Calculations on Ti1 W1 [Cmmm] with DFT-PBE yield a V/N of 16.2 A^3/atom.
Calculations on tantalum monocarbide [P63/mmc] with WC yield a V/N of 13.0 A^3/atom. Experiment gives TaC (Fm-3m) a volume of 11.04 Å³/atom (diffraction).
With SevenNet-0 (machine-learned potential), we obtain for sodium niobium oxide [Pm] (remark: doubtful) a formation energy of -2.44 eV atom⁻¹. Experiment gives NaNbO3 (Pbcm) a formation enthalpy of -2.7277 eV/atom (298 K).
With DFT-HSE06, we obtain for GaBAsSb [R3m] a calculated VBM–CBM gap of 1.27 eV.
With PBE0, we obtain for Al4 Bi1 P2 Sb1 [Pmm2] (+2.4% uniaxial strain along [010]) a calculated smallest direct gap of 1.431 eV.
Calculations on Co5 Ni1 Pd1 [Cm] (-1% biaxial strain in the (001) plane) with EAM (force field) yield an energy relative to the unstrained structure of 1.298 meV atom⁻¹ and an average in-plane stress (tensile positive) of -1.805 GPa.
With DFT (LDA), we obtain for ordered Si0.5Ge0.5 [Pmma] a lowest zone-centre optic mode frequency (negative when imaginary) of 100.5 cm-1.
Calculations on Co1 Ta2 [Fm-3m] with DFT-PBEsol yield a lowest zone-centre optic mode frequency (negative when imaginary) of 158.3 cm-1.
Calculations on Mo2 Ni1 Pt4 Si5 [Pm] (+2% uniaxial strain along [001]) with PET-OMat-S (machine-learned potential) yield a V/N of 15.0 A^3/atom.
With DFT-PBE, we obtain for Ba2 O7 Ta2 [Imma] (+2.25% biaxial strain in the (010) plane, other dimensions held) a calculated VBM–CBM gap of 2.91 eV.
With DFT-r2SCAN, we obtain for L21 CrFe2Al (remark: doubtful: it includes the strain energy of another functional's geometry) a formation energy of 0.08 eV atom⁻¹.
Calculations on Ag1 Br2 Cu1 [P3m1] with GFN1-xTB (tight binding) yield an elastic stiffness coefficient c33 of 69.07 GPa and an elastic stiffness coefficient c44 of 5.49 GPa.
Calculations on an ultrathin sheet of ordered W0.5Mo0.5Te2 with DFT-r2SCAN yield an electron work function of 4.54 eV.
With rev-vdW-DF2, we obtain for CdI2-type palladium ditelluride a density of states within about 0.2 eV of the Fermi energy of 0.479 states/eV per atom.
Calculations on C2 V1 Zr1 [R-3m] with WC yield a formation energy of -0.68 eV atom⁻¹.
With MACE-MPA-0+D3(BJ) (machine-learned potential), we obtain for Mg3 O7 Zn4 [Imm2] (remark: without LO-TO splitting) a top zone-centre optical mode of 589 cm-1.
With GW (G0W0@PBEsol), we obtain for rock-salt potassium fluoride a calculated VBM–CBM gap of 9.88 eV. When it is measured, the band gap is 10.8 eV (rock salt, mostly low-temperature values).
Calculations on InS [Pnnm] with B3LYP (remark: doubtful: the result may owe much to the strain of another method's geometry) yield a calculated VBM–CBM gap of 2.57 eV. Experiment gives InS (Pnnm) a band gap of 2.07 eV (β, orthorhombic, indirect).
Calculations on Hf1 Mn1 O6 Sr2 [P4/mmm] (+4.5% uniaxial strain along [100]) with DFT-PBE (remark: not the ground state; doubtful) yield a density of states within about 0.2 eV of the Fermi energy of 0.199 states/eV per atom and a spin polarisation in the vicinity of the Fermi level of 79.77 %.
With DFT-PBEsol, we obtain for AgInCuSn [Pm] (-2% uniaxial strain along [001]) a density of states within about 0.2 eV of the Fermi energy of 0.346 states/eV per atom, an energy relative to the unstrained structure of 1.273 meV atom⁻¹ and a uniaxial stress (tension positive) of -0.862 GPa.
Calculations on ordered Hf0.5Zr0.5O2 [P-4m2] (+0.5% biaxial strain in the (001) plane) with SevenNet-0 (machine-learned potential) yield a V/N of 11.6 A^3/atom.
With DFT-PBEsol, we obtain for 15R-SiC [R3m] an average electron effective mass of 0.35 m_e. Experiment gives it an electron mass of 1 m_e (15R).
With DFT-PBEsol, we obtain for ordered PbZr0.5Ti0.5O3 [Pmm2] (started as Pmm2) (remark: doubtful) an average electron effective mass of 1.04 m_e.
Calculations on an ultrathin sheet of ordered GaTe0.5Se0.5 (-0.5% biaxial strain in its plane) with DFT-PBE yield a lowest zone-centre optic mode frequency (negative when imaginary) of 48.22 cm-1.
Calculations on Ga2 N1 Sb1 [P3m1] with DFT (LDA) yield a formation energy of -0.18 eV atom⁻¹.
Calculations on ordered TiSi0.625Ge0.375 [Pm] (+2% biaxial strain in the (001) plane) with MACE-MPA-0 (machine-learned potential) yield an energy relative to the unstrained structure of 2.978 meV atom⁻¹ and an average in-plane stress (tensile positive) of 1.666 GPa.
With MACE-MPA-0+D3(BJ) (machine-learned potential), we obtain for As1 Br1 Cd2 [P3m1] (+0.5% biaxial strain in the (0001) plane) (remark: without LO-TO splitting) a top zone-centre optical mode of 209 cm-1.
With rev-vdW-DF2, we obtain for Bi1 Cl1 Ru1 [P3m1] a density of 8.229 g/cc, a mean NN distance of 2.611 Å, a lattice parameter a of 3.453 Å, a cell length c of 6.753 Å and a mean distance d_avg of the 3 nearest atoms from the Ru site of 2.516 Å.
With DFT-PBEsol, we obtain for magnesia (+3% uniaxial strain along [111]) a V/N of 9.5 A^3/atom. Experiment gives unstrained MgO (Fm-3m) a volume of 9.35 Å³/atom (300 K, diffraction).
Calculations on Cs2LiAlH6 [Fm-3m] with DFT-PBEsol yield a density of 3.561 g/cc, a mean NN distance of 2.087 Å, a lattice parameter a of 8.293 Å and a mean distance d_avg of the 6 nearest atoms from the Li site of 2.340 Å.
With DFT-PBEsol, we obtain for Co6 Ni1 Ru1 [Pm] (-2.25% uniaxial strain along [001], other dimensions held) (remark: doubtful) an energy relative to the unstrained structure of 8.056 meV atom⁻¹.
Calculations on ordered GaTe0.25Se0.5S0.25 [P3m1] with PET-MAD-S 1.6+D3(BJ) (machine-learned potential) yield a V/N of 24.9 A^3/atom.